DFT results

When tetragonal LaVO4 (I41/amd) (+2% biaxial strain in the (100) plane) is calculated with TPSS, the computed minimum direct band gap is 3.218 eV.

We ran DFT-PBE on ZrHf2O6 (#71) and found that its computed minimum direct band gap is 3.525 eV.

We ran DFT-PBE on Ti3N2O3 (#36) (under biaxial strain of +2.4% in the (001) plane, other dimensions fixed) and found that its direction-averaged hole mass mh (harmonic mean) is 1.891 m_0, its energy relative to the unstrained structure is 17.57 meV per atom and its avg. in-plane stress (+ = tension) is 9.502 GPa.

When Cu2ZnSnS4 (I-4) is measured, the volume is 20.02 Å³/atom (293 K, diffraction). When stannite-type copper zinc tin sulphide is calculated with DFT-PBE, the atomic volume is 20.4 Å^3/atom.

When barium yttrium niobate (Ba2YNbO6) (#225) (under biaxial strain of +1% in the (111) plane, other dimensions fixed) is calculated with DFT (r2SCAN), the energy relative to the unstrained structure is 3.173 meV per atom and the avg. in-plane stress (+ = tension) is 3.276 GPa.

We ran DFT-PBE on a 2D slab of NbWS3Se and found that its unit cell dimension a is 3.306 Å, its b is 5.737 Å, its average nearest-neighbour interatomic distance is 2.453 Å, its z_max − z_min of the atomic positions is 3.279 Å, its shortest Nb nearest-neighbour distance is 2.450 Å and its maximum distance from Nb to its first-shell neighbors is 2.594 Å.

When cubic caesium silver indium chloride (-2% uniaxial strain parallel to [111]) is calculated with mBJ, the electron band mass is 0.39 m_0.

When Co8MoNbTa2 (#156) (+2.4% equibiaxial strain in (0001)) is calculated with DFT-PBE, the atomic volume is 12.9 Å^3/atom.

When Mg2PCl (P-6m2) is calculated with PET-OMat-S (machine-learned potential) (remark: without LO-TO splitting), the top zone-centre optical mode is 322 cm^-1.

When In2Cd3 (#164) is calculated with DFT-PBE, the atomic volume is 26.8 Å^3/atom.

When PtRuBe2 (#123) (under +3.6% shear between [100] and [001]) is calculated with DFT-PBEsol, the average nearest-neighbour interatomic distance is 2.371 Å, the shortest Be nearest-neighbour distance is 2.358 Å and the maximum distance from Be to its first-shell neighbors is 2.910 Å.

When ordered HgTe0.25Se0.75 (#215) is calculated with Stillinger-Weber (force field) (remark: without LO-TO splitting), the top zone-centre optical mode is 211 cm^-1.

We ran DFT-PBE on LuYLa2O6 (#14) (under biaxial strain of +3% in the (001) plane, other dimensions fixed) and found that its avg. in-plane stress (+ = tension) is 8.684 GPa.

When CdCrSTe (#156) (-0.5% uniaxial strain parallel to [1-100]) is calculated with PET-OMat-S (machine-learned potential), the energy relative to the unstrained structure is 0.104 meV per atom and the σ (uniaxial, tension positive) is -0.276 GPa.

We ran r2SCAN+D3(BJ)-ATM on WSSe (#6) and found that its atomic volume is 19.5 Å^3/atom.

Measurements on Nb2O5 (phase not stated) find a band gap of 3.49 eV. We ran DFT (LDA) on R-Nb2O5 (C2/m) and found that its computed Eg is 2.67 eV.

When ZnSnO2 (#6) is calculated with PBE+D3(BJ) (remark: doubtful: the gap is so narrow that the bands may be inverted), the direction-averaged hole mass mh (harmonic mean) is 1.701 m_0.

When Pb2SnTiO6 (R3m) (+1.6% uniaxial strain along [0001]) is calculated with DFT (LDA), the computed minimum direct band gap is 2.497 eV.

When ordered SrHf0.5Ti0.5O3 (#87) (-1.5% equibiaxial strain in (001)) is calculated with DFT-PBEsol, the (001) out-of-plane strain is 0.983 %.

We ran DFT-PBEsol on ordered In0.2Ga0.8P (#119) and found that its ρ_calc is 4.315 g/cm³, its average nearest-neighbour interatomic distance is 2.379 Å, its unit cell dimension a is 3.902 Å, its length of lattice vector c is 27.73 Å and its ⟨dNN⟩ (P site, 4-fold coordination) is 2.395 Å.

We ran DFT (r2SCAN) on ordered Cd0.2Mg0.8O (#119) (+1.6% equibiaxial strain in (001)) and found that its electron band mass is 0.40 m_0.

We ran DFT (r2SCAN) on PtIr (#166) (+3% equibiaxial strain in (10-10)) and found that its length of lattice vector c is 13.79 Å, its ρ_calc is 21.06 g/cm³, its average nearest-neighbour interatomic distance is 2.733 Å, its shortest Ir nearest-neighbour distance is 2.733 Å, its maximum distance from Ir to its first-shell neighbors is 2.850 Å and its (10-10) out-of-plane strain is -2.676 %.

When Co8MoNb2Cu (#115) is calculated with rev-vdW-DF2, the density of states within about 0.4 eV of the Fermi energy is 1.532 states/eV per atom, the degree of spin polarisation around EF is -23.17 % and the maximum local spin moment is 0.752 μB.

We ran DFT-PBEsol on LaRbO2 (#166) and found that its electron band mass is 0.66 m_0.

We ran MACE-MPA-0 (machine-learned potential) on Ag4OS (#215) and found that its lowest Γ-point phonon frequency excluding acoustic modes (imaginary reported as negative) is 40.20 cm^-1.

When HfCoSn (P-62c) is calculated with DFT-PBE, the atomic volume is 17.4 Å^3/atom.

We ran DFT-PBEsol on Ga5BP6 (P3m1) and found that its electron band mass is 0.24 m_0.

When α-tin(II) oxide is calculated with rev-vdW-DF2 (remark: without LO-TO splitting), the top zone-centre optical mode is 444 cm^-1.

When 1T-HfSe2 (P-3m1) is calculated with optB88-vdW, the lowest Γ-point phonon frequency excluding acoustic modes (imaginary reported as negative) is 90.45 cm^-1.

We ran DFT-PBE on WTi4C5 (#166) (+0.8% equibiaxial strain in (0001)) and found that its computed Eg is 0.00 eV.

We ran rev-vdW-DF2 on ZnCl2 (R-3m) (remark: doubtful) and found that its direction-averaged hole mass mh (harmonic mean) is 1.558 m_0.

When Al4NiIr2Mn (#65) (in the MnCo2NiAl4 lattice) is calculated with DFT-PBEsol, the average nearest-neighbour interatomic distance is 2.441 Å and the ⟨dNN⟩ (Ir site, 8-fold coordination) is 2.503 Å.